Simulation summary

Crystal, Symmetry, Case, Functional, Result, measured
IrNi2Sb6, P-31m, "(11-20) surface, 13.3 Å film", PBEsol, theoretical energy gap 0.00 eV, -
wurtzite-derived Mg2PN3, -, -, HSE06, theoretical max. energy gap near EF 5.095 eV; theoretical energy of the lowest unoccupied state relative to the highest occupied state 5.095 eV, "band gap = 5.0 eV (powder, diffuse reflectance)"